First-principles data

According to band alignment in G0W0 (on r2SCAN's bands), monoclinic bismuth dioxide(100) [C2/c] has a G₀W₀ ionisation potential (IP) of 6.46 eV and an E_vac − E_CBM (G0W0, most stable face) of 3.94 eV.
According to band alignment in G0W0 (on r2SCAN's bands), tetragonal Bi2 Ca2 O1 Ra2(001) [I4/mmm] has a G₀W₀ ionisation potential (IP) of 3.34 eV and an EA (G0W0) of 2.05 eV.
According to band alignment in G0W0 (on r2SCAN's bands), the (001) surface of AuPS4 [C2] has a G₀W₀ ionisation potential (IP) of 6.94 eV and an E_vac − E_CBM (G0W0, most stable face) of 5.27 eV.
At the band alignment in G0W0 (on r2SCAN's bands) level, the (100) surface of KTaO3 [Pm-3m] shows a G₀W₀ ionisation potential (IP) of 5.74 eV and an E_vac − E_CBM (G0W0, most stable face) of 1.84 eV.
According to band alignment in G0W0 (on r2SCAN's bands), monoclinic indium arsenate(010) [P2/c] has a G₀W₀ ionisation potential (IP) of 10.16 eV and an E_vac − E_CBM (G0W0, most stable face) of 6.48 eV.
According to band alignment in G0W0 (on r2SCAN's bands), the (010) surface of TlSbF8 [Cmmm] has a G₀W₀ ionisation potential (IP) of 13.03 eV and an E_vac − E_CBM (G0W0, most stable face) of 6.29 eV.
According to band alignment in G0W0 (on r2SCAN's bands), tetragonal Ba1 Bi1 I1 O2(001) [P4/nmm] has a G₀W₀ ionisation potential (IP) of 8.03 eV and an E_vac − E_CBM (G0W0, most stable face) of 5.15 eV.
At the band alignment in G0W0 (on r2SCAN's bands) level, tetragonal Cd1 F6 Hg2(103) [I4/mmm] shows a G₀W₀ ionisation potential (IP) of 9.88 eV and an E_vac − E_CBM (G0W0, most stable face) of 5.59 eV.
According to band alignment in G0W0 (on r2SCAN's bands), tetragonal Cd1 Na2 O2(110) [I4/mmm] has a G₀W₀ ionisation potential (IP) of 5.93 eV and an E_vac − E_CBM (G0W0, most stable face) of 2.61 eV.
According to band alignment in G0W0 (on r2SCAN's bands), orthorhombic germanium monosulfide(100) [Pnma] has a G₀W₀ ionisation potential (IP) of 5.57 eV and an EA (G0W0) of 3.86 eV. In experiments on GeS (Pnma), the electron affinity is 4.11 eV (photoemission ionisation energy minus band gap). In experiments on GeS (orthorhombic (GeS-type, Pnma)), the ionisation energy is 5.7 eV (photoemission).
According to band alignment in G0W0 (on r2SCAN's bands), rhombohedral Mg2 O6 Pb1 Sn1(0001) [R-3] has a G₀W₀ ionisation potential (IP) of 7.36 eV and an E_vac − E_CBM (G0W0, most stable face) of 3.71 eV.
According to band alignment in G0W0 (on r2SCAN's bands), the (100) surface of cotunnite (lead chloride) has a G₀W₀ ionisation potential (IP) of 7.64 eV and an E_vac − E_CBM (G0W0, most stable face) of 2.88 eV.
At the band alignment in G0W0 (on r2SCAN's bands) level, zinc-blende ZnS(110) [F-43m] shows a G₀W₀ ionisation potential (IP) of 7.31 eV and an E_vac − E_CBM (G0W0, most stable face) of 3.53 eV. In experiments on the (110) surface of ZnS (F-43m), the ionisation energy is 7.5 eV ((110) face, photoemission) and the electron affinity is 3.8 eV ((110) face, photoemission ionisation energy minus band gap).
At the band alignment in G0W0 (on r2SCAN's bands) level, monoclinic O6 Pb1 Si2(110) [C2/c] shows a G₀W₀ ionisation potential (IP) of 9.30 eV and an E_vac − E_CBM (G0W0, most stable face) of 5.22 eV.
At the band alignment in G0W0 (on r2SCAN's bands) level, rhombohedral Hg2 In1 O6 Ta1(10-14) [R-3] shows a G₀W₀ ionisation potential (IP) of 7.29 eV and an E_vac − E_CBM (G0W0, most stable face) of 4.68 eV.